Within DFT-r2SCAN, Sc6C2S (space group P-31m) is found to have a volume per atom of 19.0 Å³/atom.
SrCu₄P₃ (space group P4/mmm) was studied in DFT-r2SCAN, where its volume per atom equals 15.3 Å³/atom.
Within DFT-r2SCAN, CaPdO₃ (space group Cmcm) is found to have a volume per atom of 11.2 Å³/atom.
Within r2SCAN+rVV10, ordered K₀.₅Li₀.₅AlCl₄ (space group R-3) is found to have a volume per atom of 24.4 Å³/atom.
Within r2SCAN+rVV10, CuC4N10H10Br2 (space group P-1) is found to have a volume per atom of 10.5 Å³/atom. In experiments on it, the volume is 11.06 Å³/atom (295 K, diffraction).
RuMo₂Se₄ (space group P-1) was studied in DFT-r2SCAN, where its volume per atom equals 21.7 Å³/atom.
Within DFT-r2SCAN, ScZrRh₆ (space group P4/mmm) is found to have a volume per atom of 15.0 Å³/atom.
Within DFT-r2SCAN, ThPa₄O₁₀ (space group R-3m) is found to have a volume per atom of 13.7 Å³/atom.
Hf₃RhPd₂Al₃ (space group P-62m) was studied in DFT-r2SCAN, where its volume per atom equals 17.2 Å³/atom.
Within DFT-r2SCAN, YRhGe₃ (space group I4mm) is found to have a volume per atom of 18.9 Å³/atom.
Within DFT-r2SCAN, La₂CoIn₈ (space group P4/mmm) is found to have a volume per atom of 24.9 Å³/atom.
Within DFT-r2SCAN, SrNi₂B₂C (space group I4/mmm) is found to have a volume per atom of 11.6 Å³/atom.
Within DFT-r2SCAN, SrCa₂Au₂ (space group Cmc2₁) is found to have a volume per atom of 30.4 Å³/atom.
Y₂PdAgGa₄ (space group Amm2) was studied in DFT-r2SCAN, where its volume per atom equals 18.7 Å³/atom.
Within r2SCAN+rVV10, KMgAsTe₃ (space group P2₁/m) is found to have a volume per atom of 33.1 Å³/atom.
Sc₃CF₃ (space group R-3) was studied in r2SCAN+rVV10, where its volume per atom equals 13.1 Å³/atom.